DFT-r2SCAN gives hexagonal NbPb2 in P6_222, #180 a density of states within about 0.2 eV of the Fermi level of 0.564 states/eV per atom, a shear modulus (Hill average) of 49.99 GPa, a Young's modulus (Hill average) of 127.4 GPa, an elastic constant C11 of 148.9 GPa, an elastic constant C12 of 52.64 GPa and an elastic constant C13 of 58.47 GPa.
DFT-r2SCAN gives Nb2SiN in P4/mmm a formation energy of -0.24 eV per atom.
DFT-PBEsol predicts that orthorhombic Co2Ru2TaW in Imm2, #44 has a formation energy of 0.00 eV per atom.
GLLB-SC gives cadmium dolomite (Mg0.5Cd0.5CO3) an electron effective mass of 0.87 electron masses.
DFT-PBEsol gives trigonal Au3Cu5Sb8 in P-3m1, #164 (under biaxial strain of -2% in the (0001) plane) a density of states within about 0.4 eV of the Fermi level of 0.425 states/eV per atom, an energy relative to the unstrained cell of 7.439 meV/atom and a mean in-plane stress, positive in tension of -2.929 GPa.
Stillinger-Weber (force field) gives rhombohedral ordered Hg0.5Cd0.5S0.5Te0.5 in R3m, #160 (under biaxial strain of -1.5% in the (10-10) plane) a volume of 28.5 Å³ per atom.
WC gives a two-dimensional (2D) nanosheet of BrOV (using the TiOBr cell parameters) a work function of 5.11 eV.
MACE-MPA-0 (machine-learned potential) predicts that hexagonal Ag3AuIn2 in P-6m2, #187 (under biaxial strain of +2.4% in the (0001) plane) has an energy relative to the unstrained cell of 8.750 meV/atom and a mean in-plane stress, positive in tension of 2.780 GPa.
PET-OMat-S (machine-learned potential) predicts that rhombohedral Al2N7Sc5 in R-3m, #166 has a bulk modulus of 203 GPa.
r2SCAN+rVV10 gives h-BN in P63/mmc a calculated band gap of 4.13 eV. As measured, BN (P63/mmc) has a band gap of 6.08 eV (hexagonal layered, two-photon excitation spectroscopy).
PBE0@PBE predicts that monoclinic ordered In0.5Al0.25Ga0.25As in Pm, #6 (+1.5% uniaxial strain parallel to [100]) has a calculated smallest direct gap of 1.601 eV.
DFT-r2SCAN predicts that wurtzite CdSe in P63mc has a melting point of 1383 K. As measured, it has a melting point of 1240 °C (wurtzite).
PBE+U predicts that rhombohedral F6FeLi3 in R-3, #148 has a formation energy of -2.99 eV per atom.
DFT-PBEsol gives cubic Pd3Y in Pm-3m, #221 (using the YAl3 cell parameters) a mean distance to the nearest neighbour of 2.985 Å and a mean distance from the Pd site to its 12 nearest neighbours of 2.985 Å.
DFT-PBE predicts that double perovskite Ca3O6W (under biaxial strain of -0.8% in the (001) plane) (remark: doubtful) has a hole mass (harmonic mean over directions) of 4.614 m_e.
SevenNet-0 (machine-learned potential) predicts that Cu has a volume of 11.8 Å³ per atom. When it is measured, the volume is 11.83 Å³/atom (diffraction).
HSE06@PBE gives a two-dimensional (2D) nanosheet of ordered In0.5Ga0.5S (using the InGaSe2 cell parameters) a calculated smallest direct gap of 2.132 eV.
DFT-PBEsol predicts that monoclinic MnO6Se2 in P2_1/c, #14 (-1.5% uniaxial strain parallel to [001]) has a hole mass (harmonic mean over directions) of 3.241 m_e, a largest spin moment on one atom of 2.672 μB, an energy relative to the unstrained cell of 0.508 meV/atom and a uniaxial stress, positive in tension of -0.694 GPa.
DFT-HSE06 gives LiNbO3-type O3TiZn in R3c, #161 a calculated smallest direct gap of 4.539 eV. As measured, O3TiZn (R-3) has a band gap of 3.1 eV.
TPSS gives rhombohedral Ag3AsSe3 in R3c, #161 (at 3 GPa) a calculated band gap of 0.57 eV.
DFT-r2SCAN gives face-centered cubic Co a bulk modulus of 216 GPa. In experiments on Co (Fm-3m), the bulk modulus is 187 GPa (fcc).
PBE+U predicts that hexagonal FeGaO5Zn2 in P6_3/mmc, #194 has a volume of 11.6 Å³ per atom.
DFT (LDA) predicts that hexagonal ordered Hg3P0.5Sb0.5 in P-6m2, #187 has a density of states within about 0.2 eV of the Fermi level of 0.475 states/eV per atom.
MACE-MPA-0 (machine-learned potential) predicts that tetragonal Co2NiRuSi8 in P4/mmm, #123 has an elastic constant C44 of 81.22 GPa, a Poisson's ratio (Hill average) of 0.382, a longitudinal speed of sound in a polycrystal of 6.807 km/s, a transverse speed of sound in a polycrystal of 2.976 km/s and an elastic Debye temperature of 419.5 K.
DFT-PBE gives cubic Ag7Li in Fm-3m, #225 a Poisson's ratio (Hill average) of 0.342, a longitudinal speed of sound in a polycrystal of 3.605 km/s, a transverse speed of sound in a polycrystal of 1.765 km/s and an elastic Debye temperature of 227.2 K.
rev-vdW-DF2 predicts that trigonal HSi in P-3m1, #164 (under biaxial strain of -1% in the (0001) plane) has a lowest optical phonon at the zone centre (negative if imaginary) of 391.0 cm⁻¹.
DFT-PBEsol gives monoclinic Ge2NiPd in P2_1/m, #11 (remark: doubtful: it includes the strain energy of another functional's geometry) a formation energy of -0.37 eV per atom.
DFT-PBEsol predicts that tetragonal FeO2Zn in P4/mmm, #123 (using the CdFeO2 cell parameters) has a mean distance to the nearest neighbour of 2.053 Å and a mean distance from the Zn site to its 8 nearest neighbours of 2.472 Å.
DFT-r2SCAN gives δ-AuSn in P63/mmc (+2% uniaxial strain along [11-20]) a density of states within about 0.2 eV of the Fermi level of 0.316 states/eV per atom, a mean Fermi velocity of 11.75 10⁵ m/s and a uniaxial stress, positive in tension of 0.680 GPa.
DFT-PBEsol gives hcp Y in P63/mmc a volume of 31.3 Å³ per atom. In experiments on it, the volume is 33.18 Å³/atom (diffraction).
DFT-PBEsol predicts that cubic F3MgRb has a shear modulus (Hill average) of 45.77 GPa, a Young's modulus (Hill average) of 113.2 GPa, an elastic constant C11 of 126.6 GPa, an elastic constant C12 of 44.39 GPa, an elastic constant C44 of 49.18 GPa and a highest zone-centre vibration of the computed cell of 453.7 cm⁻¹.
LAK gives cubic CdPbZn2 in F-43m, #216 a volume of 24.2 Å³ per atom.